Within DFT (PBE), Ru₃Ni (P6̄m2) (remark: without LO-TO splitting) is found to have an ω_max(Γ) of 267 cm⁻¹.
open-framework Si (Si24) (-1.5% biaxial strain in the (001) plane) was studied in PET-OMat-S (machine-learned potential) (remark: without LO-TO splitting), where its ω_max(Γ) equals 529 cm⁻¹. As measured, unstrained Si (Fd-3m) has a highest zone-centre phonon of 520 cm⁻¹ (Raman scattering).
HfSi (Cmmm) (on the lattice of TiSi) was studied in r2SCAN meta-GGA (remark: without LO-TO splitting), where its ω_max(Γ) equals 405 cm⁻¹.
rock-salt GaN (Fm-3m) (-4.5% biaxial strain in the (001) plane) was studied in GFN1-xTB (tight binding) (remark: without LO-TO splitting), where its ω_max(Γ) equals 248 cm⁻¹. In experiments on unstrained GaN (F-43m), the highest zone-centre phonon is 552 cm⁻¹.
Within PET-MAD-S 1.6 (machine-learned potential), NbP (I4₁md) (+3% uniaxial strain along [001]) (remark: without LO-TO splitting) is found to have an ω_max(Γ) of 355 cm⁻¹. When unstrained NbP (I41md) is measured, the highest zone-centre phonon is 391 cm⁻¹ (single crystal, Raman at room temperature).
ordered Ba₀.₅Ca₀.₅CuSe₂ (P4/mmm) was studied in MACE-MPA-0 (machine-learned potential) (remark: without LO-TO splitting), where its ω_max(Γ) equals 199 cm⁻¹.
NbN (I4₁md) was studied in DFT (PBEsol) (remark: without LO-TO splitting), where its ω_max(Γ) equals 587 cm⁻¹.
Within r2SCAN meta-GGA, Ba2ScSbO6 (P4/mmm) (remark: without LO-TO splitting) is found to have an ω_max(Γ) of 715 cm⁻¹.
Within DFT (PBE), CaF2-type PtGa₂ (+0.8% biaxial strain in the (001) plane) (remark: without LO-TO splitting) is found to have an ω_max(Γ) of 167 cm⁻¹.
Within DFT (PBE), MgZn₂S₂Se (P3m1) (-1.5% biaxial strain in the (0001) plane) (remark: without LO-TO splitting) is found to have an ω_max(Γ) of 352 cm⁻¹.
CrIn2TiO6 (P-6m2) was studied in PET-OMat-S (machine-learned potential) (remark: without LO-TO splitting), where its ω_max(Γ) equals 613 cm⁻¹.
MoZrSe4 (P-6m2) (-2% biaxial strain in the (0001) plane) was studied in GFN1-xTB (tight binding) (remark: doubtful: it relaxed to a cell whose proportions differ from the given one's by over 8%; without LO-TO splitting), where its ω_max(Γ) equals 280 cm⁻¹.
Within PET-OMAD-S (machine-learned potential), GaAlSb2 (P-4m2) (-1% biaxial strain in the (001) plane) (remark: without LO-TO splitting) is found to have an ω_max(Γ) of 326 cm⁻¹.
Within DFT (PBEsol), Sn₃In (Pm3̄m) (remark: without LO-TO splitting) is found to have an ω_max(Γ) of 102 cm⁻¹.
Within PET-OMAD-S (machine-learned potential), AgO (P42/mmc) (-0.8% biaxial strain in the (001) plane) (remark: without LO-TO splitting) is found to have an ω_max(Γ) of 489 cm⁻¹.
AlBNSb (P6̄m2) was studied in PBE+D3 (remark: without LO-TO splitting), where its ω_max(Γ) equals 914 cm⁻¹.
Co3S4 (Fd-3m) was studied in DFT (PBEsol) (remark: without LO-TO splitting), where its ω_max(Γ) equals 441 cm⁻¹. As measured, Co3S4 (cubic thiospinel, Fd-3m) has a highest zone-centre phonon of 389 cm⁻¹ (film, Raman spectroscopy).
Hg₂FI (I4mm) was studied in SevenNet-0 (machine-learned potential) (remark: without LO-TO splitting), where its ω_max(Γ) equals 374 cm⁻¹.
Within SevenNet-0 (machine-learned potential), TiNbInC (P6₃mc) (remark: without LO-TO splitting) is found to have an ω_max(Γ) of 539 cm⁻¹.
Within PET-OMAD-S (machine-learned potential), TaWMoN3 (P3m1) (remark: without LO-TO splitting) is found to have an ω_max(Γ) of 541 cm⁻¹.
Within GFN1-xTB (tight binding), Ga₄HfO₈ (C2/m) (remark: without LO-TO splitting) is found to have an ω_max(Γ) of 653 cm⁻¹.
Within PET-OMAD-S (machine-learned potential), TiO₂ (P3₂21) (+1.6% biaxial strain in the (0001) plane) (remark: without LO-TO splitting) is found to have an ω_max(Γ) of 956 cm⁻¹. Experimentally, unstrained TiO2 (rutile, P42/mnm) has a highest zone-centre phonon of 826 cm⁻¹ (Raman-active B2g mode).
ordered Ga₀.₅Al₀.₅N (P3m1) (-0.8% biaxial strain in the (0001) plane) was studied in PET-OMAD-S (machine-learned potential) (remark: without LO-TO splitting), where its ω_max(Γ) equals 697 cm⁻¹.
Within PET-OMAD-S (machine-learned potential), GaSb₂P₂As (P3m1) (remark: doubtful: it relaxed to a cell whose proportions differ from the given one's by over 8%; without LO-TO splitting) is found to have an ω_max(Γ) of 341 cm⁻¹.